Computed values

When MoPt2 (Immm) is measured, the volume is 15.06 Å³/atom (diffraction). At the r²SCAN+SOC level, MoPt$_{2}$ (space group I4/mmm) shows a cell volume per atom of 15 Å^3/atom.

At the r²SCAN+SOC level, ordered Pd$_{3}$Se$_{0.5}$S$_{0.5}$ (space group Amm2) (superlattice with 1/1 periodicity) shows a cell volume per atom of 16 Å^3/atom.

At the r2SCAN meta-GGA level, GeZr$_{2}$ (space group I4/mcm) shows a ΔH$_{f}$ of -0.8 eV atom⁻¹.

According to PET-OMAD-S (machine-learned potential), Y2Si3Ge3 (space group Amm2) (1 + 1 superlattice) has a cell volume per atom of 19 Å^3/atom.

At the PET-MAD-S 1.6 (machine-learned potential) level, K$_{2}$Na$_{2}$PoTe (space group P4/nmm) (superlattice with 2/2 periodicity) shows a cell volume per atom of 36 Å^3/atom.

According to HISS, CuFeO$_{4}$Sr$_{2}$ (space group Amm2) (superlattice with 1/1 periodicity) has a magnetization M of 0.6 Bohr magnetons per atom.

According to PET-OMat-S (machine-learned potential), CGdIr$_{3}$ (space group Pm-3m) has a cell volume per atom of 15 Å^3/atom.

At the PET-MAD-S 1.6 (machine-learned potential) level, Cu$_{2}$InLiPd$_{2}$ (space group Imm2) (superlattice with 1/1 periodicity) shows a ΔH$_{f}$ of -0.3 eV atom⁻¹.

At the r2SCAN meta-GGA level, Hf$_{3}$Se$_{2}$Te$_{4}$Ti$_{3}$ (space group R32) (superlattice with 2/2 periodicity) shows a density of 8.861 g/cm³, an average nearest-neighbour interatomic distance of 2.755 Å, a lattice constant a of 6.310 Å, a unit cell dimension c of 43.94 Å, a mean nearest-neighbour (NN) distance of hafnium for a coordination number of 6 of 2.833 Å and a mean nearest-neighbour (NN) distance of titanium for a coordination number of 6 of 2.748 Å.

At the r2SCAN meta-GGA level, RuSc$_{2}$ (space group P4/mmm) shows a ΔH$_{f}$ of -0.4 eV atom⁻¹.

According to DFT (PBEsol), B$_{3}$C$_{2}$ErGd (space group Pmmm) (superlattice with 2/2 periodicity) has a cell volume per atom of 12 Å^3/atom.

When GaP (zincblende, F-43m) is measured, the hole mass is 0.5 m_e (300 K). At the DFT (PBEsol) level, wurtzite gallium monophosphide shows a harmonic mean of the directional hole effective masses of 0.258 mₑ.

According to r2SCAN meta-GGA, ordered Ag$_{2}$PbSe$_{1.5}$S$_{1.5}$ (space group Cm) (superlattice with 2/2 periodicity) has a calculated bandgap of 0.0 eV.

Experiment gives InAs (F-43m) a Poisson's ratio of 0.28 (polycrystal), a longitudinal speed of sound of 4.2 km/s and a transverse speed of sound of 2.35 km/s. Experiment gives InAs (sphalerite, F-43m) a Vickers hardness of 3.3 GPa. Experiment gives InAs (zinc blende, F-43m) a Debye temperature of 247 K. At the MACE-MPA-0+D3(BJ) (machine-learned potential) level, wurtzite indium monoarsenide (space group P6$_{3}$mc) shows a c$_{44}$ of 19.37 GPa, a Hill-averaged Poisson ratio of 0.331, a H$_{V}$ (empirical estimate) of 3.326 GPa, an isotropic aggregate V$_{P}$ of 3.986 km/s, a transverse acoustic velocity v$_{T}$ in polycrystalline form of 2.005 km/s and an elastic-constant Debye temperature T$_{D}$ of 218.5 K.

According to MACE-MPA-0 (machine-learned potential), K2ZrTiO6 (space group Cm) (1 + 1 superlattice) has a highest phonon frequency at q = 0 for the cell used in the calculation of 929.2 cm^-1.

When HfB2 (P6/mmm) is measured, the volume is 9.90 Å³/atom (diffraction). At the DFT-LDA level, hexagonal hafnium diboride shows a cell volume per atom of 10 Å^3/atom.